crystal	space group	case	theory	remark	calculated band-gap energy [eV]	lab value
ordered Mg0.5Zn0.5O	-	(010) slab, about 11 Å thick ({10-10} on the underlying hexagonal axes), with Sn for the outermost Mg	HSE06@PBE	-	2.95	-
ZrTa2C3	Immm	(010) surface plane, 4.6 Å film	DFT-PBE	-	0.00	-
NiAl	-	(11-20) film, about 8 Å thick ({110} on the underlying cubic axes)	DFT-r2SCAN	-	0.00	-
IrCuAl4	I422	(100) surface plane, 9.1 Å film	DFT-PBE	-	0.00	-
CdHgMgZnSe4	Aem2	-	DFT-r2SCAN	-	1.07	-
InCu2Sb	P-6m2	(11-20) surface plane, 6.3 Å film	r²SCAN+rVV10	-	0.00	-
Au2PbPSb	Amm2	-	DFT-PBEsol	-	0.00	-
AgAl5	P2/m	-	PBE+D3(BJ)	-	0.00	-
tellurium	Pm-3m	(001) surface plane, 19.2 Å film	DFT-PBEsol	-	0.00	bulk Te (P3221): band gap = 0.33 eV
LaLuO3	P3m1	(11-20) surface, 3.8 Å film	DFT-PBE	-	2.98	bulk LaLuO3 (perovskite, Pnma): optical gap = 5.6 eV
1T-stannic selenide	-	-	HSEsol	-	0.90	band gap = 1.05 eV (approximate value)
stannic fluoride	I4/mmm	-	rev-vdW-DF2	-	3.06	-
Mg2Zn2H5F3	Cm	-	r²SCANh	-	3.67	-
CaLi2	-	(10-10) slab, about 11 Å thick, with Ba for the outermost Ca	r²SCAN+SOC	-	0.00	-
ordered W0.8Mo0.2	Fmmm	-	DFT-r2SCAN	-	0.00	-
α-GeTe	R3m	-	PBE0@PBE	doubtful: the k-points may have missed a band edge, or a crossing of bands	1.70	optical gap = 0.8 eV (crystalline, approximate absorption edge, probably Burstein-shifted above the true gap)